Formula & Space group & Method & Remark & Highest phonon wavenumber at q = 0 (without LO–TO splitting) [1/cm] & measured \\
\hline
ordered Si0.5Ge0.5 & I212121 & r²SCAN & without LO-TO splitting & 480 & Si0.5Ge0.5 (diamond-type random alloy, Fd-3m): highest zone-centre phonon = 490 cm⁻¹ (film, 300 K, Raman scattering) \\